DFT results

HfNbC2 in R-3m, rhombohedral by MACE-MPA-0 (machine-learned potential) (remark: without LO-TO splitting) => top zone-centre optical mode 677 1/cm
SrZn2As2 in P-3m1 by PBEsol (remark: without LO-TO splitting) => top zone-centre optical mode 197 1/cm
ordered Ge0.5Si0.5C in R3m, rhombohedral, (0001) plane strained biaxially by +2.4%, remaining dimensions unchanged by SCAN => directional harmonic mean hole mass ⟨1/mh*⟩⁻¹ 0.351 m_0, ΔE vs. the undeformed cell 19.55 meV atom⁻¹, half-trace of the in-plane stress tensor (compression negative) 11.27 GPa
wurtzite cadmium(II) telluride, pressure: 4.5 GPa by PBEsol (remark: without LO-TO splitting) => top zone-centre optical mode 169 1/cm [measured: CdTe (F-43m) at ambient pressure: highest zone-centre phonon = 141 cm⁻¹ (Raman scattering)]
trigonal BaSi2 in P-3m1 by PBEsol => density of states within about 0.2 eV of the Fermi energy 0.358 states/eV per atom, average band velocity magnitude at EF 5.897 10⁵ m/s, direction-averaged Drude plasma frequency 4.075 eV, unscreened plasma energy in the basal plane 4.361 eV, c-axis unscreened plasma energy 3.432 eV, direction-averaged ρλ 20.61 10⁻¹⁶ Ω m²
ordered In0.5Al0.5P in P3m1, trigonal by PBE0@PBE => computed direct band gap 3.065 eV [measured: In0.5Al0.5P (alloy, F-43m): smallest direct gap = 2.61 eV (film, 6e+17 carriers per cm³, p-type cladding layer in laser structure, photoreflectance)]
LiGa in Fd-3m by PBEsol => mass per unit volume 4.370 g/cm³, mean nearest-neighbour distance 2.665 Å, cell length a 6.154 Å, mean bond length between the Ga site and its 8 nearest neighbours 2.665 Å [measured: a = 6.2 Å (NaTl type)]
ordered Mg0.5Zn0.5O in R3m, rhombohedral, +2.25% strain along the [11-20] axis, no transverse cell relaxation by PBE+D3 => ΔE vs. the undeformed cell 3.781 meV atom⁻¹, applied uniaxial stress (σ > 0 for tension) 4.281 GPa
TiPdGe in F-43m by rSCAN (remark: without LO-TO splitting) => top zone-centre optical mode 250 1/cm
Sc2PC2 in I4/mmm, tetragonal by AM05 => ΔHf -0.46 eV/atom
Ti2AlN MAX phase, biaxial ε∥ = -3%, (0001) plane by PBEsol => phonon-limited in-plane resistivity ρab at 300 K 14.68 μΩ-cm, 300 K lattice-scattering resistivity along c 21.45 μΩ-cm, electron-phonon coupling constant λ 0.248, electron MFP at 300 K 9.137 nm [measured: unstrained Ti2AlN (MAX phase, P63/mmc): resistivity = 35.002 μΩ cm (polycrystal, conductivity of a pellet)]
wurtzite ZnS in P63mc, -3% biaxial strain in the (11-20) plane by HSE06@PBE => computed direct band gap 3.595 eV [measured: unstrained ZnS (2H, P63mc): band gap = 3.91 eV (2 K, gap at Gamma)]